DFT results

Q: What does GGA-PBEsol give for Al₂PdLa₂ (#12)?
A: The lowest zone-centre optic mode frequency (negative when imaginary) is 49.43 cm-1.

Q: What does r2SCAN meta-GGA give for a neutral O interstitial in LaCu7O12 (Im-3) (40-atom cell)?
A: The density of states within about 0.4 eV of the Fermi energy is 0.373 states/eV per atom.

Q: What does BEEF-vdW give for a (0 1 0)-oriented GaIrYLa surface (#38) (10.4 Å slab)?
A: The computed E_gap is 0.00 eV.

Q: What does HSE06+D3(BJ) give for a neutral missing Se atom (v_Se) (site 3 of 3) in Sn₂HfSe₆ (#164) (supercell size: 36 atoms, reference: pure elements) (remark: doubtful: it includes the strain energy of another functional's geometry)?
A: The energy of formation is 1.82 eV.

Q: What does HISS give for P substituting for N in CaSnN2 (I-42d) (1 in 16)?
A: The computed widest band gap in the vicinity of the Fermi level is 2.882 eV and the computed energy of the lowest unoccupied state relative to the highest occupied state is 2.882 eV.
In experiments on undoped CaSnN2 (R-3m), the band gap is 2.3 eV (UV-vis diffuse reflectance).

Q: What does r2SCAN+rVV10 give for B-site Si (Si_B) in CuBSSe (#24) (1/10 substitution)?
A: The substitutional energy is 1.65 eV.

Q: What does HSE06 hybrid DFT give for the (100) surface of TaIrZn2 (I-4m2) (6.3 Å film) (remark: doubtful: it includes the strain energy of another functional's geometry)?
A: The surface energy σ is 2.05 J/m².

Q: What does r2SCAN meta-GGA give for a (0 0 1)-oriented NbSr₂N₃ surface (#15) (12.5 Å slab)?
A: The surface energy σ is 0.96 J/m².

Task: estimate the GGA-PBEsol result for rock salt SnSe (#225).
Answer: highest Gamma-point phonon wavenumber of the calculated cell 89.40 cm-1

Task: estimate the GGA-PBEsol result for a slab cut parallel to the (101̄0) plane of Zn₂Cu₇ (~12 Å thick, outermost Cu replaced by Ag).
Answer: average nearest-neighbor distance 2.447 Å, z_max − z_min of the atomic positions 10.68 Å and separation between a replacement atom and the closest atom in the rest of the thin film 2.629 Å

Task: estimate the HSE06+D3(BJ) result for ZnSnMg₂O₄ (#25).
Answer: computed widest band gap in the vicinity of the Fermi level 1.792 eV and computed energy of the lowest unoccupied state relative to the highest occupied state 1.792 eV

Task: estimate the DFT-LDA result for a (0 1 0)-oriented SnGe₂SeTe₂ surface (#8) (8.3 Å slab).
Answer: computed minimum direct band gap 0.311 eV

Task: estimate the r2SCAN+D4+SOC result for a neutral missing Cs atom (v_Cs) in InCsBr₃ (#148) (supercell size: 30 atoms, reference: pure elements) (remark: doubtful: it includes the strain energy of another functional's geometry).
Answer: energy of formation 4.03 eV

Task: estimate the HSE06 hybrid DFT result for W-site Nb (Nb_W) (next to 8 W) in W₅Ta₄ (#139) (1/15 substitution).
Answer: density of states within about 0.4 eV of the Fermi energy 0.627 states/eV per atom

Task: estimate the HSE06 hybrid DFT result for P-site Br (Br_P) in chalcopyrite ZnSiP₂ (1/16 substitution).
Answer: computed widest band gap in the vicinity of the Fermi level 1.046 eV and computed energy of the lowest unoccupied state relative to the highest occupied state 0.546 eV
Experimentally, undoped ZnSiP2 (chalcopyrite, I-42d) has a band gap of 2.07 eV (pseudodirect).

Q: What does GGA-PBEsol give for B-site Ga (Ga_B) in FeTa₂B₂ (#127) (1/12 substitution)?
A: The density of states within about 0.4 eV of the Fermi energy is 0.481 states/eV per atom, the spin polarisation of the electronic states near the Fermi level is 31.36 %, the total magnetization of the cell is 9.412 Bohr magnetons and the highest spin moment of any atom is 1.615 Bohr magnetons.